Crystal & Symmetry & Case & Method & Remark & Result & measured \\
\hline
Heusler AlCo$_2$Ti & Fm$\bar{3}$m, #225 & - & BLYP & - & volume 12.8 A^3/atom & - \\
Al$_3$MgSr$_2$ & Cm, #8 & - & BEEF-vdW & - & density of states within about 0.4 eV of the Fermi energy 0.477 states/eV per atom & - \\
Ga$_2$In$_2$S$_3$Se & P3m1, #156 & - & r2SCAN+D3(BJ) & - & lowest Γ-point phonon frequency excluding acoustic modes (imaginary reported as negative) 20.13 cm-1 & - \\
C$_2$CsS$_6$Sc & R$\bar{3}$, #148 & in the CsAlC$_2$S$_6$ lattice & GGA-PBEsol & without LO-TO splitting & highest-frequency Γ mode without LO–TO splitting 915 cm-1 & - \\
GeSi$_3$VW & Cm, #8 & - & SOGGA11 & - & density of states within about 0.2 eV of the Fermi energy 0.356 states/eV per atom & - \\
Sn3Ge2SiN8 & R3m & - & DFT-LDA & - & volume 11.0 A^3/atom & - \\
Ba3P2 & P-3m1 & - & DFT-LDA & - & E$_{form}$ -1.02 eV/atom & Ba3P2 (phase not stated): formation enthalpy -118 kcal/mol (298 K) \\
As$_3$PSi$_2$Zn$_2$ & C2, #5 & - & r²SCAN & - & volume 20.8 A^3/atom & - \\
K2CdGeTe4 & I-4 & - & DD-RSH-CAM & - & theoretical minimum direct band gap 2.353 eV & - \\
C$_2$RhY & Amm2, #38 & +1% axial strain in the [010] direction & PET-MAD-S 1.6 (machine-learned potential) & - & volume 13.3 A^3/atom & - \\
trirutile MgO$_6$Ta$_2$ & - & +3% biaxial strain parallel to (001), zero out-of-plane strain & RS-DDH & - & theoretical bandgap 4.72 eV & MgO6Ta2 (P42/mnm): optical gap 4.28 eV (at an unstated temperature, from the absorption edge in transmission, on a single crystal) \\
NaK3TiS4 & P-43m & on the lattice of NaAg3TiS4 & r²SCAN & - & theoretical minimum direct band gap 1.640 eV & - \\
As$_2$LaMg$_2$ & P$\bar{3}$m1, #164 & - & PET-OMAD-S (machine-learned potential) & without LO-TO splitting & highest-frequency Γ mode without LO–TO splitting 263 cm-1 & - \\
NiSn$_3$Sr & Fmm2, #42 & - & GGA-PBEsol & - & volume 24.0 A^3/atom & NiSn3Sr (I4mm): volume 24.44 Å³/atom (diffraction) \\
NbAs2 & C2/m & -3% biaxial strain in the (100) plane & GGA-PBEsol & - & energy difference ΔE with respect to the unstrained lattice 27.92 meV/atom; average in-plane stress (tensile positive) -8.838 GPa & - \\
ordered In2S0.5Se0.5Te2 & Pm & - & HISS & - & theoretical minimum direct band gap 0.529 eV & - \\
LaMg$_4$Sr & F$\bar{4}$3m, #216 & - & MACE-MPA-0 (machine-learned potential) & - & lowest Γ-point phonon frequency excluding acoustic modes (imaginary reported as negative) 77.58 cm-1 & - \\
S$_5$SeSn$_3$ & Cm, #8 & - & r2SCAN+rVV10 & - & hole conductivity effective mass (directional harmonic mean) 0.618 m0 & - \\
InOPS$_3$ & P1, #1 & - & HSE & - & E$_{form}$ -0.84 eV/atom & - \\
Pb$_3$S$_4$Sr & Cmmm, #65 & - & GGA-PBEsol & doubtful & static dielectric constant 82.1 & - \\
hexagonal B$_2$Nb & - & - & r2SCAN+SOC & - & density of states within about 0.4 eV of the Fermi energy 0.330 states/eV per atom & - \\
L12-ordered Fe$_3$Pt & - & (110)-plane biaxial strain: +1.2% & HSE & without LO-TO splitting & highest-frequency Γ mode without LO–TO splitting 283 cm-1 & - \\
tetragonal O$_3$PbTi & P4mm, #99 & +2% axial strain in the [100] direction & GGA-PBEsol & - & theoretical bandgap 1.65 eV & - \\
Ca2Mg2Au4AlGa & C222 & -3% biaxial strain in the (010) plane & r²SCAN & - & volume 20.5 A^3/atom & - \\